Simulation summary

RPBE gives Au-substituted Mo(110) with 25% Au in the first atomic layer (remark: the added element's arrangement is assumed) a work function of 4.59 eV. RPBE on rescaled PBEsol geometries gives the (3 3 -1) surface of Cu in Fm-3m (unreconstructed, vicinal to (110)) (remark: not checked against measurements) a work function of 4.26 eV. r2SCAN+rVV10//rev-vdW-DF2 predicts that the (311) surface of NiSi2 in Fm-3m (outer planes as cut: Si/Ni/Si/Si at depths of 0.0/0.4/0.8/1.6 Å) (remark: not checked against measurements) has a work function of 5.02 eV. When NiSi2 (Fm-3m) is measured, the work function is 5.03 eV. r2SCAN+rVV10//rev-vdW-DF2 gives the (211) face of CuAl₂ (copper dialuminide) in I4/mcm, tetragonal (outer planes as cut: Al/Al/Al/Cu at depths of 0.0/0.1/0.4/0.7 Å, axes: 6.0 × 6.0 × 4.9 Å) (remark: not checked against measurements) a work function of 4.40 eV. r2SCAN+rVV10 on rescaled PBEsol geometries predicts that the (223) face of Al (aluminum) in Fm3̄m, cubic (stepped surface with (111) terraces, unreconstructed) (remark: not checked against measurements) has a work function of 4.23 eV. Experimentally, Al (Fm-3m) has a work function of 4.2 eV (average value). r2SCAN+rVV10//rev-vdW-DF2 gives the (211) face of VAl₃ (vanadium trialuminide) in I4/mmm, tetragonal (outer planes as cut: Al/Al/Al/V at depths of 0.0/0.4/0.8/1.2 Å, axes: 3.8 × 3.8 × 8.3 Å) (remark: not checked against measurements) a work function of 4.29 eV. LDA on rescaled PBEsol geometries gives the (2 2 1̄) face of WSi₂ (tungsten disilicide) (C11b structure, unreconstructed, vicinal to (110), second lowest-energy edge termination in PBEsol at midway chemical potentials, whose least coordinated atom is Si with 5 neighbours, stoichiometric) (remark: not checked against measurements) a work function of 4.67 eV. r2SCAN+rVV10//rev-vdW-DF2 gives the (310) face of CoSi (cobalt monosilicide) in P2₁3, cubic (outer planes as cut: Co/Si/Si/Co at depths of 0.0/0.1/0.3/0.5 Å) (remark: not checked against measurements) a work function of 4.74 eV. As measured, CoSi (P213) has a work function of 4.87 eV (polycrystal). RPBE//rev-vdW-DF2 predicts that the (201) surface of RhSi in Pnma (outer planes as cut: Rh/Si/Si/Rh at depths of 0.0/0.3/0.7/1.1 Å, axes: 5.6 × 3.1 × 6.4 Å) (remark: not checked against measurements) has a work function of 4.48 eV. RPBE//rev-vdW-DF2 predicts that the (100) face of CuAl in C2/m, monoclinic (outer planes as cut: Cu/Al/Al/Cu at depths of 0.0/0.1/0.5/1.3 Å, axes: 12.1 × 4.1 × 6.9 Å) (remark: not checked against measurements) has a work function of 3.90 eV. rev-vdW-DF2 predicts that the (101) face of ZrAl₃ (zirconium trialuminide) in I4/mmm, tetragonal (outer planes as cut: Al/Al/Al/Zr at depths of 0.0/0.5/1.0/1.5 Å, axes: 4.0 × 4.0 × 17.3 Å) (remark: not checked against measurements) has a work function of 4.69 eV. In the lab, ZrAl3 (phase not stated) shows a work function of 3.31 eV (1400 K, approximate). PBEsol predicts that (0001) cleavage through a layer of substitutional Mg on Co sites in Co (cobalt) in P6₃/mmc, hexagonal (Mg at the cleaved surface after relaxation, Mg areal density 4.78 nm⁻², i.e. 1 per 4 in-plane primitive cells, uncharged cell, interlayer spacing 1.98 Å at the cut) has a work function (of the face with Mg) of 3.90 eV. RPBE//rev-vdW-DF2 gives the (210) face of HfSi (hafnium monosilicide) in Pnma, orthorhombic (outer planes as cut: Hf2/Hf2/Si2/Si2 at depths of 0.0/0.5/0.7/2.4 Å, axes: 6.9 × 3.8 × 5.2 Å) (remark: not checked against measurements) a work function of 3.31 eV. rev-vdW-DF2 gives the (101) surface of IrSi in Pnma (outer planes as cut: Si/Si/Ir2/Ir at depths of 0.0/0.5/0.7/2.4 Å, axes: 5.6 × 3.3 × 6.3 Å) (remark: not checked against measurements) a work function of 5.25 eV. In experiments on IrSi (Pnma), the work function is 5.08 eV (photoemission in UHV). r2SCAN+rVV10//rev-vdW-DF2 predicts that the (101̄0) face of WAl₅ in P6₃22, hexagonal (outer planes as cut: Al4/Al3W/Al3W/Al4 at depths of 0.0/1.4/2.8/4.2 Å) (remark: not checked against measurements) has a work function of 3.88 eV. r2SCAN+rVV10//rev-vdW-DF2 predicts that the (101̄1) face of Ti₅Si₃ (pentatitanium trisilicide) in P6₃/mcm, hexagonal (outer planes as cut: TiSi/Ti/Si/Ti2 at depths of 0.0/0.3/0.4/1.0 Å) (remark: not checked against measurements) has a work function of 4.06 eV. In the lab, Ti5Si3 (P63/mcm) shows a work function of 3.71 eV. rev-vdW-DF2 gives the (110) face of NiSi (nickel monosilicide) in Pnma, orthorhombic (outer planes as cut: Ni2/Si/Si/Ni at depths of 0.0/0.5/0.9/1.4 Å, axes: 5.2 × 3.4 × 5.6 Å) (remark: not checked against measurements) a work function of 4.73 eV. As measured, NiSi (Pnma) has a work function of 4.82 eV. LDA on rescaled PBEsol geometries predicts that the (303̄2) face of Ru (ruthenium) in P6₃/mmc, hexagonal (vicinal surface without reconstruction, (101̄1) terraces ending in two closely spaced planes, edge termination ranked second in stability by PBEsol, whose most undercoordinated atom is 6-coordinate Ru) (remark: not checked against measurements) has a work function of 5.00 eV. Experimentally, Ru (hcp, P63/mmc) has a work function of 4.52 eV (photoelectric). PBEsol gives Zr-substituted W(110) with 25% Zr in the first atomic layer (remark: the added element's arrangement is assumed) a work function of 4.48 eV. r2SCAN+rVV10//rev-vdW-DF2 gives the (102) surface of MoSi2 in I4/mmm (outer planes as cut: Si/Si/Mo/Si at depths of 0.0/0.4/0.8/1.2 Å, axes: 3.2 × 3.2 × 7.9 Å) (remark: not checked against measurements) a work function of 5.16 eV. When MoSi2 (I4/mmm) is measured, the work function is 4.73 eV. rev-vdW-DF2 gives the (0001) face of VSi₂ (vanadium disilicide) in P6₂22, hexagonal (remark: not checked against measurements) a work function of 4.37 eV. Measurements on VSi2 (P6222) find a work function of 3.2 eV (298 K). optB88-vdW//rev-vdW-DF2 gives the (111) face of NiAl (nickel monoaluminide) in Pm3̄m, cubic (outer planes as cut: Ni/Al/Ni/Al at depths of 0.0/0.8/1.7/2.5 Å) (remark: not checked against measurements) a work function of 4.63 eV. In experiments on NiAl (CsCl structure (B2), Pm-3m), the work function is 4.81 eV ((110) face, photoemission low-energy cutoff). RPBE//rev-vdW-DF2 gives the (101) face of Ni₂Si (dinickel silicide) in Pnma, orthorhombic (outer planes as cut: Si/Ni/Ni/Ni at depths of 0.0/0.2/0.3/0.7 Å, axes: 5.0 × 3.7 × 7.0 Å) (remark: not checked against measurements) a work function of 4.57 eV. Experimentally, Ni2Si (Pnma) has a work function of 4.94 eV. RPBE on rescaled PBEsol geometries gives the (243) face of Ir (iridium) in Fm3̄m, cubic (stepped surface with (111) terraces, unreconstructed) (remark: not checked against measurements) a work function of 5.03 eV. In experiments on Ir (fcc, Fm-3m), the work function is 5.27 eV.